rhombohedral CrCuS2 (space group R3m) by PET-OMat-S (machine-learned potential) → V/N 16.5 Å³/atom; vs experimental value: volume = 16.35 Å³/atom (300 K, diffraction)
Cl4MgZn, 2D form by HSE06+D3(BJ) → calculated largest energy gap near the Fermi level 6.073 eV, calculated E_gap (HOMO-LUMO) 6.073 eV